Within PBEsol, montebrasite (LiAl(PO$_4$)(OH)) is found to have a mean atomic volume of 9.0 Å³ per atom. In the lab, LiAl(PO4)(OH) (P-1) shows a volume of 8.90 Å³/atom (diffraction). Within r2SCAN+D4, titanium beryllide (TiBe$_{12}$) in No. 139 is found to have a lattice parameter a of 7.306 angstrom and a cell length c of 4.142 angstrom. In experiments on it, a = 7.376, c = 4.2 Å (powder, 303 K, X-ray diffraction). GdNi in No. 63 was studied in BLYP, where its Gd spin moment equals 6.96 μ_B and its Ni spin moment equals 0.02 μ_B. Measurements on it find an ordered moment of 0.11 μB (orthorhombic CrB type, for Ni, 25 K, Ni L2). Within PBE0, EuCdGeSe$_4$ in No. 40 is found to have a calculated smallest valence-to-conduction band separation at the same k-point of 2.59 eV. In the lab, it shows a band gap of 2.25 eV (orthorhombic). Within r2SCAN0, KInS2 in C2/c (on the r2SCAN+rVV10 structure) is found to have a calculated energy gap of 4.22 eV. Within rVV10, CaZn$_2$ in No. 74 is found to have a shear modulus (isotropic average) of 21.9 GPa, an aggregate Young's modulus of 56.5 GPa, an isotropic Poisson's ratio of 0.291, a second-order elastic constant C$_{11}$ of 96.8 GPa, a second-order elastic constant C$_{12}$ of 18.2 GPa and a second-order elastic constant C$_{13}$ of 37.4 GPa. Within revPBE+D3, calcium iridate (CaIrO$_3$) in No. 63 is found to have a shear modulus (isotropic average) of 77.2 GPa, an aggregate Young's modulus of 201 GPa, an isotropic Poisson's ratio of 0.299, a second-order elastic constant C$_{11}$ of 381 GPa, a second-order elastic constant C$_{12}$ of 95.1 GPa and a second-order elastic constant C$_{13}$ of 72.0 GPa. post-perovskite CaPtO$_3$ was studied in PBEsol, where its shear modulus (isotropic average) equals 75.3 GPa, its aggregate Young's modulus equals 196 GPa, its isotropic Poisson's ratio equals 0.302, its second-order elastic constant C$_{11}$ equals 362 GPa, its second-order elastic constant C$_{12}$ equals 98.3 GPa and its second-order elastic constant C$_{13}$ equals 68.9 GPa. Within BLYP, pyrochlore lanthanum hafnate in No. 227 is found to have a calculated energy gap of 4.13 eV. As measured, La2Hf2O7 (pyrochlore, Fd-3m) has an optical gap of 5.55 eV (film, indirect, annealed at 950 C, transmittance Tauc plot). Within r2SCAN0, rock-salt rubidium iodide in No. 225 (cell and ions relaxed in r2SCAN+rVV10) is found to have a calculated energy gap of 5.93 eV. In experiments on it, the optical gap is 5.7 eV (lowest absorption peak). Within mTASK, BaV$_2$O$_5$(SeO$_3$) in No. 62 (based on the r2SCAN crystal structure) is found to have a calculated smallest valence-to-conduction band separation at the same k-point of 2.67 eV. Measurements on it find a band gap of 2.13 eV (powder, UV-vis diffuse reflectance). Ir3Ge7-type molybdenum antimonide was studied in MS2, where its mean atomic volume equals 21.8 Å³ per atom. Within G0W0@HSE06, orthorhombic perovskite strontium hafnate in No. 62 (based on the r2SCAN crystal structure) is found to have a calculated smallest valence-to-conduction band separation at the same k-point of 6.99 eV. Experimentally, SrHfO3 (Pnma) has a band gap of 6.1 eV (film, spectroscopic ellipsometry). Within vdW-DF-cx, potassium fluoride (KF) in No. 225 is found to have a mean atomic volume of 19.2 Å³ per atom. Experimentally, it has a volume of 19.11 Å³/atom (diffraction). Cu2NiSn in Fm-3m was studied in revPBE+D3, where its mean atomic volume equals 13.1 Å³ per atom. Experiment gives it a volume of 13.26 Å³/atom (diffraction). full-Heusler Ni$_2$VSn was studied in r2SCAN+rVV10, where its atomisation energy per atom equals 4.71 eV per atom. uranium monoxide (UO) in No. 225 was studied in r2SCAN, where its magnetic moment per atom equals 1.07 Bohr magnetons per atom. Within LDA, tetragonal barium titanate in No. 99 is found to have a lattice parameter a of 3.926 angstrom and a cell length c of 3.975 angstrom. In experiments on it, a = 3.996, c = 4.031 Å (neutron powder diffraction). perovskite terbium manganite was studied in BLYP (remark: the highest of several in any direction), where its long-wavelength LO phonon frequency ω$_{LO}$ equals 634 1/cm. magnetoplumbite-type strontium hexaferrite was studied in r2SCAN+D4, where its calculated energy gap equals 0.82 eV. Experiment gives it a smallest direct gap of 1.7 eV. rock-salt calcium oxide in No. 225 was studied in r2SCAN+rVV10, where its heat of formation equals -3.28 eV per atom. When it is measured, the formation enthalpy is -635.5 kJ/mol, or -3.293 eV/atom (cubic, 293 K). L12 ZrRh3 in Pm-3m was studied in rev-vdW-DF2, where its second-order elastic constant C$_{33}$ equals 336 GPa, its second-order elastic constant C$_{44}$ equals 150 GPa and its second-order elastic constant C$_{66}$ equals 150 GPa. Within SCAN, alpha-strontium phosphate is found to have a heat of formation of -3.19 eV per atom. Experimentally, Sr3(PO4)2 (R-3m) has a formation enthalpy of -4129 kJ/mol (298 K). Within r2SCANh, thallium bismuth sulfide (TlBiS$_2$) in No. 166 is found to have a calculated energy gap of 1.11 eV. In experiments on TlBiS2 (R-3m), the band gap is 0.4 eV.